First-principles data

When WRuNi2 (I4/mmm) is calculated with r²SCAN, the mass density is 13.38 g/cc, the average nearest-neighbor distance is 2.573 Å, the unit-cell edge length a is 3.639 Å, the c lattice constant is 7.543 Å and the mean distance between the ruthenium site and the 12 closest atoms is 2.605 Å.
When MnNiAl$_{2}$ (P4/mmm, No. 123) is calculated with r²SCAN, the mass density is 5.476 g/cc, the average nearest-neighbor distance is 2.518 Å, the unit-cell edge length a is 2.803 Å, the c lattice constant is 6.470 Å and the mean distance between the manganese site and the 8 closest atoms is 2.644 Å.
When Hf$_{4}$SnS$_{9}$Te (P3m1, No. 156) is calculated with rev-vdW-DF2, the mass density is 6.039 g/cc, the average nearest-neighbor distance is 2.574 Å, the unit-cell edge length a is 3.650 Å, the c lattice constant is 29.77 Å and the mean distance between the tin site and the 6 closest atoms is 2.585 Å.
When BiNbSe$_{4}$ (Pnna, No. 52) is calculated with PBEsol, the mass density is 6.713 g/cc, the average nearest-neighbor distance is 2.588 Å, the unit-cell edge length a is 7.424 Å, the lattice parameter b is 14.73 Å, the c lattice constant is 5.588 Å and the mean distance between the niobium site and the 6 closest atoms is 2.561 Å.
When HgZn$_{6}$Se$_{7}$ (R3m, No. 160) is calculated with HSE06, the mass density is 5.669 g/cc, the average nearest-neighbor distance is 2.478 Å, the unit-cell edge length a is 4.071 Å, the c lattice constant is 70.15 Å and the mean distance between the selenium site and the 4 closest atoms is 2.499 Å.
When C10H12Sb2O4 (P-1) is calculated with r2SCAN+D3(BJ), the mass density is 2.247 g/cc, the average nearest-neighbor distance is 1.276 Å, the unit-cell edge length a is 5.941 Å, the lattice parameter b is 6.674 Å, the c lattice constant is 8.641 Å and the mean distance between the antimony site and the 2 closest atoms is 1.706 Å.
When manganese metal (Im$\bar{3}$m, No. 229) (at 10 GPa) is calculated with PBEsol, the mass density is 9.014 g/cc, the average nearest-neighbor distance is 2.360 Å and the shortest interatomic distance involving Mn is 2.360 Å. As measured, Mn (cubic) at ambient pressure has a density of 7.47 g/cm³ (293 K).
When Ca$_{2}$Ag (I4/mmm, No. 139) is calculated with r²SCAN, the mass density is 3.369 g/cc, the average nearest-neighbor distance is 3.193 Å, the unit-cell edge length a is 3.725 Å, the c lattice constant is 13.35 Å and the shortest interatomic distance involving Ag is 3.193 Å.
When PbSi$_{3}$ (P3m1, No. 156) is calculated with r²SCAN, the mass density is 4.963 g/cc, the average nearest-neighbor distance is 2.433 Å, the unit-cell edge length a is 4.067 Å, the c lattice constant is 20.42 Å and the mean distance between the lead site and the 4 closest atoms is 2.609 Å.
We ran r²SCAN on Ti$_{2}$Au$_{3}$ (Cmcm, No. 63) and found that its mass density is 13.53 g/cc, its average nearest-neighbor distance is 2.802 Å, its unit-cell edge length a is 14.41 Å, its lattice parameter b is 4.944 Å, its c lattice constant is 4.733 Å and its mean distance between the gold site and the 12 closest atoms is 2.883 Å.
When VZn5Ag2 (I4/mmm) is calculated with r²SCAN, the mass density is 8.333 g/cc, the average nearest-neighbor distance is 2.684 Å, the unit-cell edge length a is 3.888 Å, the c lattice constant is 15.65 Å and the mean distance between the zinc site and the 12 closest atoms is 2.748 Å.
We ran PBEsol on LaIn$_{3}$ (Pm$\bar{3}$m, No. 221) and found that its mass density is 7.688 g/cc, its average nearest-neighbor distance is 3.330 Å, its unit-cell edge length a is 4.709 Å and its mean distance between the lanthanum site and the 12 closest atoms is 3.330 Å. As measured, it has a = 4.739 Å.
We ran r²SCAN on Mg$_{5}$Ru$_{4}$In (P4/mmm, No. 123) and found that its mass density is 6.517 g/cc, its average nearest-neighbor distance is 2.716 Å, its unit-cell edge length a is 3.331 Å, its c lattice constant is 14.71 Å and its average distance from the Mg site to its first coordination shell is 2.868 Å.
We ran r2SCAN+rVV10 on alpha-titanium(III) chloride and found that its mass density is 2.855 g/cc, its average nearest-neighbor distance is 2.412 Å, its unit-cell edge length a is 5.971 Å, its c lattice constant is 17.43 Å and its mean distance between the titanium site and the 6 closest atoms is 2.413 Å. Experiment gives it a density of 2.66 g/cm³ (α, 293 K, pycnometry) and a = 6.122, c = 17.52 Å (α).
We ran r²SCAN on Ru$_{5}$Al$_{3}$ (Cmmm, No. 65) (remark: not the ground state) and found that its mass density is 8.966 g/cc, its average nearest-neighbor distance is 2.599 Å, its unit-cell edge length a is 5.998 Å, its lattice parameter b is 8.494 Å, its c lattice constant is 4.263 Å and its average distance from the Ru site to its first coordination shell is 2.745 Å.
When Co$_{7}$Au (Fm$\bar{3}$m, No. 225) is calculated with r²SCAN, the mass density is 10.76 g/cc, the average nearest-neighbor distance is 2.553 Å, the unit-cell edge length a is 7.220 Å and the mean distance between the gold site and the 12 closest atoms is 2.553 Å.
When ZrMnNi$_{6}$ (P4/mmm, No. 123) is calculated with r²SCAN, the mass density is 8.595 g/cc, the average nearest-neighbor distance is 2.524 Å, the unit-cell edge length a is 5.146 Å, the c lattice constant is 3.636 Å and the mean distance between the manganese site and the 12 closest atoms is 2.543 Å.
When Ni$_{3}$AgIn$_{4}$ (P4/mmm, No. 123) (P4/mmm order with 50% unlike pairs) is calculated with r²SCAN, the mass density is 9.472 g/cc and the average nearest-neighbor distance is 2.739 Å.
We ran r²SCAN on Cu$_{4}$Co$_{3}$IrTe$_{8}$ (R$\bar{3}$m, No. 166) and found that its mass density is 6.978 g/cc, its average nearest-neighbor distance is 2.483 Å, its unit-cell edge length a is 7.755 Å, its c lattice constant is 22.54 Å and its mean distance between the copper site and the 2 closest atoms is 2.448 Å.
We ran PBEsol on RuCo4 (I4/m) and found that its mass density is 10.43 g/cc, its average nearest-neighbor distance is 2.455 Å, its unit-cell edge length a is 5.544 Å, its c lattice constant is 3.490 Å and its mean distance between the ruthenium site and the 12 closest atoms is 2.480 Å.
When Zr$_{4}$NbN$_{4}$ (I4/m, No. 87) is calculated with r²SCAN, the mass density is 7.288 g/cc, the average nearest-neighbor distance is 2.222 Å, the unit-cell edge length a is 7.113 Å, the c lattice constant is 4.628 Å and the mean distance between the zirconium site and the 5 closest atoms is 2.273 Å.
When Y$_{2}$Au$_{4}$In$_{3}$ (P$\bar{3}$m1, No. 164) is calculated with PBEsol, the mass density is 11.50 g/cc, the average nearest-neighbor distance is 2.907 Å, the unit-cell edge length a is 4.833 Å, the c lattice constant is 9.354 Å and the average distance from the Au site to its first coordination shell is 3.049 Å.
We ran r²SCAN on ordered Ge$_{0.25}$Si$_{0.75}$O$_{2}$ (P2/m, No. 10) and found that its mass density is 4.825 g/cc, its average nearest-neighbor distance is 1.786 Å, its unit-cell edge length a is 4.236 Å, its lattice parameter b is 2.724 Å, its c lattice constant is 8.495 Å and its lattice parameter β (conventional cell) is 90.25 deg.
We ran PBEsol on Sr$_{2}$PdLiAs$_{2}$ (Pmma, No. 51) and found that its mass density is 5.259 g/cc, its average nearest-neighbor distance is 2.746 Å, its unit-cell edge length a is 8.587 Å, its lattice parameter b is 4.280 Å and its c lattice constant is 7.534 Å.